Q: What does PBEsol give for a Zr2PtNi(010) slab (No. 38) (film thickness 8.4 Å)?
A: The ⟨dNN⟩ is 2.638 Å, the height difference between the highest and lowest nuclei in the film is 6.695 Å and the minimum nearest-neighbour distance is 2.565 Å.

Q: What does rev-vdW-DF2 give for rock-salt lutetium monosulfide?
A: The V/N is 19 Å3/atom.
As measured, it has a volume of 19.21 Å³/atom (diffraction).

Q: What does PBE give for the Ni_i× defect in CoNiSi4 (No. 166) (24-atom simulation cell, with respect to the elemental phases) (remark: doubtful: it includes the strain energy of another functional's geometry)?
A: The formation energy is 0.9 eV.

Q: What does PBEsol give for a neutral Sn-on-Te antisite in rock-salt SnTe (Fm-3m) (32-atom cell, Sn-rich) (remark: doubtful)?
A: The formation energy is 0.5 eV.

Q: What does SevenNet-0 (machine-learned potential) give for a wurtzite beryllium monoxide(10-10) slab (film thickness 7.0 Å)?
A: The surface energy is 1.2 J/m2.

Task: estimate the PBE+D3 result for Bi4Sb4S6Te5Se (No. 6).
Answer: V/N 29 Å3/atom

Q: What does HSE06@PBE give for a 2D form of lead(II) oxalate (No. 2) (1-layer)?
A: The E_vac − E_VBM is 7.0 eV.

Task: estimate the PBE+D3(BJ) result for LaSn2Pb (No. 123).
Answer: density of states N(E) averaged over approximately EF ± 0.4 eV 0.602 states/eV per atom

Q: What does LDA give for the Hg_Ga defect in zinc-blende gallium mononitride (No. 216) (site fraction 1/16) (remark: doubtful: it includes the strain energy of another functional's geometry)?
A: The substitution energy is 4.6 eV.

Task: estimate the PBEsol result for the v_Zr× defect (site 3 of 3) in Hf4Zr3Sn (No. 25) (32 atoms/cell).
Answer: density of states N(E) averaged over approximately EF ± 0.4 eV 1.029 states/eV per atom

Task: estimate the rev-vdW-DF2 result for GeBiSbTe4 (No. 6).
Answer: unit cell dimension a 7.486 Å, lattice parameter b 4.315 Å, lattice constant c 14.07 Å, mass per unit volume 6.789 g cm⁻³, ⟨dNN⟩ 2.989 Å and conventional unit-cell parameter β 100.3 degrees

Q: What does EAM (force field) give for a wolfram(111) slab (No. 229) (film thickness 3.6 Å)?
A: The surface energy is 3.3 J/m2.
Experimentally, W (Im-3m) has a mean surface energy of 2.8 J/m² (solid-vapor surface).

Q: What does LDA give for a 2D form of ScFeCl6 (No. 146) (1-layer)?
A: The computed E_gap is 0.7 eV.

Task: estimate the LDA result for 1T-palladium ditelluride.
Answer: density of states N(E) averaged over approximately EF ± 0.2 eV 0.499 states/eV per atom

Q: What does PBE give for the Rb_Ba defect in cubic barium metastannate (site fraction 1/7) (remark: doubtful: it includes the strain energy of another functional's geometry)?
A: The substitution energy is 4.4 eV.

Task: estimate the PBE+D3(BJ) result for the v_Ti× defect (next to 6 S) in TiSSe (No. 164) (24 atoms/cell).
Answer: density of states N(E) averaged over approximately EF ± 0.4 eV 0.461 states/eV per atom